Calculated properties

1. CsBaIrH6 in F-43m: r2SCAN meta-GGA volume 16.3 Å^3/atom
2. HgTlSb in P63/mmc: r²SCAN+rVV10 volume 27.1 Å^3/atom
3. calcium monofluorophosphate (CaPO3F) in C2/m: r2SCAN meta-GGA volume 13.1 Å^3/atom
4. CuAlP4 in P43: r2SCAN meta-GGA volume 18.9 Å^3/atom
5. Sc2B3H in R-3m: r2SCAN meta-GGA volume 9.7 Å^3/atom
6. Sc2RuIr in Fm-3m: r2SCAN meta-GGA volume 16.4 Å^3/atom
7. ZrZnAl2 in P4/mmm: r2SCAN meta-GGA volume 16.7 Å^3/atom
8. Ba6HgSn2 in P-62m: DFT (PBE) volume 44.5 Å^3/atom
9. Pd2PtH2 in Pbam: DFT (PBEsol) volume 10.2 Å^3/atom
10. Tl3Bi in R-3m: r2SCAN meta-GGA volume 30.9 Å^3/atom
11. Tl3(CO3)F in R3m: r²SCAN+rVV10 volume 17.4 Å^3/atom [expt.: Tl3(CO3)F (P21/m): volume = 18.27 Å³/atom (diffraction)]
12. Ti3Rh5 in P21/m: r2SCAN meta-GGA volume 14.4 Å^3/atom [expt.: Ti3Rh5 (Pbam): volume = 14.24 Å³/atom (diffraction)]
13. AcTe3S in P4/nmm: DFT-LDA volume 29.5 Å^3/atom
14. RbS2 in C2: r²SCAN+rVV10 volume 29.5 Å^3/atom
15. LiTaN2 in I41/amd: optB86b-vdW volume 10.0 Å^3/atom
16. BaPtH4 in P21/c: r²SCAN+rVV10 volume 13.9 Å^3/atom